Simulation summary

h-BN (space group P63/mmc), +1.5% biaxial strain in the (0001) plane, other dimensions held by GFN1-xTB (tight binding) (remark: without LO-TO splitting) → highest-frequency Γ mode without LO–TO splitting 1168 1/cm; vs experiment: unstrained BN (hexagonal layered (h-BN), P63/mmc): highest zone-centre phonon = 1365 cm⁻¹ (powder, Raman spectroscopy)
GaAl4As5 (space group Imm2) by PBE0@PBE → theoretical bandgap 2.64 eV
SnWS2Se2 (space group P3m1) by rVV10 → formation energy -0.31 eV per atom
MoN (space group P63/mmc), -1% biaxial strain in the (0001) plane by PBE+rVV10L → mean density of states in a window of roughly ±0.2 eV centred on EF 0.382 states/eV per atom
In2Ga3P5 (space group R3m) by AM05 → formation energy -0.30 eV per atom
rutile NbO2 (space group P42/mnm) by DFT-PBE (remark: doubtful: it includes the strain energy of another functional's geometry) → formation energy -2.54 eV per atom; vs experiment: formation enthalpy = -2.759 eV/atom (tetragonal, TiO2 type, 298 K)
WMoS2Te2 (space group Pm) by PBE+D3(BJ) → formation energy -0.46 eV per atom
BiSbSe2Br2 (space group P21/m), on the lattice of BiSbSe2I2 by DFT-HSE06 → theoretical Eg^dir 2.107 eV
HfSnO4 (space group P2/c) by MACE-MPA-0 (machine-learned potential) → average volume per atom 12.4 Å3/atom
NbSiC2 (space group P63mc) by DFT-PBE → stiffness matrix element C33 325.4 GPa, stiffness matrix element C44 64.40 GPa
BaSnZr2O6 (space group Pmm2) by SevenNet-l3i5 (machine-learned potential) → polycrystalline shear modulus in the Voigt-Reuss-Hill approximation 51.54 GPa, modulus of elasticity (Hill average) 134.0 GPa, Hill-averaged Poisson ratio 0.300, longitudinal acoustic velocity (polycrystalline average) 5.590 km s⁻¹, polycrystalline shear wave velocity 2.986 km s⁻¹, Debye temperature from elastic wave velocities 399.5 K
Cd2SSe (space group P3m1) by DFT-PBE → average volume per atom 27.7 Å3/atom
AlB2As3 (space group P-6m2) by DFT-HSE06 → theoretical bandgap 0.00 eV
Cs2PbHgBr6 (space group P4/mmm) by PET-OMat-S (machine-learned potential) → stiffness matrix element C44 5.60 GPa, Hill-averaged Poisson ratio 0.317, longitudinal acoustic velocity (polycrystalline average) 2.516 km s⁻¹, polycrystalline shear wave velocity 1.303 km s⁻¹, Debye temperature from elastic wave velocities 126.9 K
V6As5P (space group P-62m) by SevenNet-0 (machine-learned potential) → average volume per atom 15.0 Å3/atom
Mg2TiSiO6 (space group R3) by SevenNet-l3i5+D3(BJ) (machine-learned potential) → B0 188 GPa